DFT results

At the MACE-MPA-0 (machine-learned potential) level, C$_2$CrMo (P$\bar{3}$m1, #164) shows an incompressibility of 401 GPa.
At the DFT (r2SCAN) level, a two-dimensional structure of SSeSn (remark: doubtful) shows an ionization potential (IP) of 6.7 eV.
According to DFT (PBE), LuCr6Si6 (P6/mmm) has a formation energy per atom of -0.4 eV per atom.
At the MACE-MPA-0 (machine-learned potential) level, Al$_4$AuMn (I422, #97) (-0.75% axial strain in the [001] direction) shows a total energy per atom referenced to zero strain of 0.431 meV atom⁻¹ and a uniaxial stress (tension positive) of -1.146 GPa.
According to DFT (r2SCAN), HfN$_3$NbZr (I4mm, #107) (remark: doubtful: it includes the strain energy of another functional's geometry) has a formation energy per atom of -1.7 eV per atom.
At the r2SCAN+rVV10 level, MgS$_6$Se$_2$Zn$_7$ (P3m1, #156) shows a computed E$_g$^dir of 2.116 eV.
At the rev-vdW-DF2 level, a two-dimensional structure of Sb$_2$Se$_2$Te (biaxial strain ε$_∥$ = +4.5%) (remark: doubtful) shows an ionization potential (IP) of 4.6 eV.
According to DFT (PBE), Ag$_3$Mn$_2$Pd$_3$ (I4mm, #107) has an electronic DOS in a window of about ±0.2 eV centered on the Fermi energy of 0.339 states/eV per atom, an electron spin polarization in an energy window around E$_F$ of -7.95 % and a largest single-site spin moment (m$_{max}$) of 4.013 μB.
According to r2SCAN+rVV10, GeSb2S2Te2 (R3m) has a volume of 27 Å3/atom.
At the MACE-MPA-0 (machine-learned potential) level, Bi$_2$FeO$_6$Ti (Amm2, #38) (remark: without LO-TO splitting) shows an ω$_{max}$(Γ) of 701 cm^-1.
At the DFT (PBE) level, FeSiZn$_2$ (Fm$\bar{3}$m, #225) (pressure: 12 GPa) shows a volume of 12 Å3/atom.
When TiO2 (P42/mnm) is measured, the formation enthalpy is -943.9 kJ/mol (298 K, CODATA review of thermochemical data). At the DFT (PBEsol) level, rutile titanium dioxide shows a formation energy per atom of -3.1 eV per atom.